formula & symmetry & system & theory & V/N [Å^3/atom] & expt. \\
\hline
BaF$_5$La & P2$_1$/c, monoclinic & - & DFT-r2SCAN & 16 & - \\
C$_4$N$_6$ & Cmce, orthorhombic & - & DFT-HSE06 & 18 & - \\
Y2Sc2Ga2O & I4/mmm & - & DFT-HSE06 & 20 & - \\
GeInTe & R-3m, rhombohedral & - & DFT-r2SCAN & 32 & - \\
C$_3$Mo$_2$Ta$_2$ & R-3m, rhombohedral & - & DFT-r2SCAN & 12 & - \\
PbS$_3$Zr & Pnma, orthorhombic & - & HSE06+D3 & 22 & volume 23.63 Å³/atom (diffraction) \\
Hf5Ge3 & P63/mcm & - & DFT-r2SCAN & 19 & - \\
CdMn$_2$O$_6$Sn & R3, rhombohedral & - & DFT-r2SCAN & 11 & - \\
CuNaS$_3$Zr & Cmcm, orthorhombic & - & DFT-r2SCAN & 20 & - \\
AgAsSe & Pnma, orthorhombic & - & DFT-r2SCAN & 26 & - \\
HoAlO3 & Pnma & - & r2SCANh & 10 & volume 10.17 Å³/atom (diffraction) \\
BaMg2Sn2 & P4/nmm & - & DFT-r2SCAN & 29 & - \\
GeIn$_4$Sb$_2$Te & I-42m, tetragonal & - & DFT-r2SCAN & 34 & - \\
yttrium aluminum garnet (Y$_3$Al$_5$O$_{12}$) & - & - & DFT-r2SCAN & 11 & volume 10.77 Å³/atom (293 K, diffraction) \\
monoclinic Cu2SiS3 & Cc & - & DFT-r2SCAN & 17 & - \\
B$_2$Ir$_2$La & Fddd, orthorhombic & - & DFT-r2SCAN & 15 & - \\
hexagonal Tb2RhAl3 & P6_3/mmc, #194 & - & DFT-r2SCAN & 19 & - \\
BMoTc & Cmcm, orthorhombic & - & DFT-r2SCAN & 12 & - \\
AlGeRe & I4mm, tetragonal & - & DFT-r2SCAN & 14 & - \\
O$_{17}$Pb$_{15}$Ti & I4mm, tetragonal & - & DFT-r2SCAN & 20 & - \\
AlLa$_3$O$_6$ & Cmc2$_1$, orthorhombic & - & DFT-HSE06 & 15 & - \\
AlCdSSb & Pmn2$_1$, orthorhombic & - & r2SCAN+rVV10 & 27 & - \\
Ca$_3$NbO$_6$ & Cmc2$_1$, orthorhombic & - & DFT-r2SCAN & 15 & - \\
AgOSc$_3$ & P4/mbm, tetragonal & non-spin-polarized & DFT-r2SCAN & 17 & - \\
BMgNaO$_3$ & C2/m, monoclinic & - & DFT-r2SCAN & 10 & BMgNaO3 (C2/c): volume 10.02 Å³/atom (295 K, diffraction) \\
In$_2$S$_6$Ta$_3$ & P-62m, hexagonal & - & DFT-r2SCAN & 21 & - \\
AgSiYb & P-62m, hexagonal & - & DFT-r2SCAN & 20 & volume 19.04 Å³/atom (diffraction) \\
NaAlTe2 & I4/mcm & - & DFT-r2SCAN & 29 & - \\
germanium disulphide (GeS$_2$) & P4$_2$/nmc, tetragonal & - & r2SCAN+D4 & 22 & GeS2 (I-42d): volume 22.88 Å³/atom (diffraction) \\
As$_4$Ga$_4$HgS & R3m, rhombohedral & - & DFT-r2SCAN & 23 & - \\
Ti3Cu2 & P4/nmm & - & DFT-r2SCAN & 15 & - \\
pyrochlore dysprosium dititanate & - & - & DFT-r2SCAN & 12 & - \\